Simulation summary

indium(III) phosphide (InP) / optB88-vdW / shear modulus of a randomly oriented polycrystal: 30.1 GPa / polycrystalline elastic modulus E: 77.4 GPa / isotropic Poisson's ratio: 0.286 / elastic stiffness coefficient c$_{11}$: 86.3 GPa / elastic stiffness coefficient c$_{12}$: 47.1 GPa / elastic stiffness coefficient c$_{13}$: 47.1 GPa [expt.: shear modulus 33 GPa, Young's modulus 89 GPa, Poisson's ratio 0.369 (zincblende, 300 K, stress and strain within {111} plane; derived from measured elastic constants, ultrasonic wave velocity), C11 102.2 GPa (zinc blende, 300 K), C12 56.1 GPa (298 K)]
fluorite-type strontium dichloride (space group Fm$\bar{3}$m) / vdW-DF3-opt2 / shear modulus of a randomly oriented polycrystal: 14.9 GPa / polycrystalline elastic modulus E: 39.7 GPa / isotropic Poisson's ratio: 0.330 / elastic stiffness coefficient c$_{11}$: 74.8 GPa / elastic stiffness coefficient c$_{12}$: 20.9 GPa / elastic stiffness coefficient c$_{13}$: 20.9 GPa [expt.: shear modulus 14.69 GPa (fluorite, 300 K, Hill average from single-crystal constants, resonance), Poisson's ratio 0.328 (fluorite, 300 K, Hill average from single-crystal constants, resonance), C11 70.2 GPa, C12 16.4 GPa]
K2CuIn3Se6 (space group C2/c) / r2SCAN+D4 / atomic volume: 29 Å3/atom [expt.: volume 28.88 Å³/atom (293 K, diffraction)]
lithium ferrophosphate (LiFePO$_4$) (space group Pnma) / revPBE+D3 (remark: D3 may have made this false) / computed band gap: 0.6 eV
chalcocyanite (copper sulphate) / HSEsol (remark: in its own antiferromagnetic order) / net magnetic moment μ: 0.0 μB/atom
ferric oxychloride (FeOCl) (space group Pmmn) / rVV10 / heat of formation: -1.2 eV per atom [expt.: formation enthalpy -99.1 kcal/mol, or -1.43 eV/atom (298 K)]
SnF4 (space group I4/mmm) / PBEsol / atomic volume: 14 Å3/atom [expt.: volume 13.01 Å³/atom (diffraction)]
uranium trisilicide (USi$_3$) (space group Pm$\bar{3}$m) / rev-vdW-DF2 / unit-cell parameter a: 4.024 Å [expt.: a = 4.04 Å (Cu3Au type)]
hexagonal Laves phase zirconium dialuminide / PBEsol / atomic volume: 17 Å3/atom
livingstonite HgSb$_4$S$_8$ / rVV10 / heat of formation: -0.3 eV per atom
silver(I) chromate (Ag$_2$CrO$_4$) (space group Pnma) / B3LYP / heat of formation: -1.1 eV per atom [expt.: formation enthalpy -712.1 kJ/mol (298 K)]
sodium iodide (NaI) (space group Fm$\bar{3}$m) / r2SCAN+rVV10, corrected for spin-orbit coupling / computed direct band gap: 4.13 eV [expt.: band gap 5.96 eV (from Wannier series limit, n=1 and 2 lines, optical exciton series)]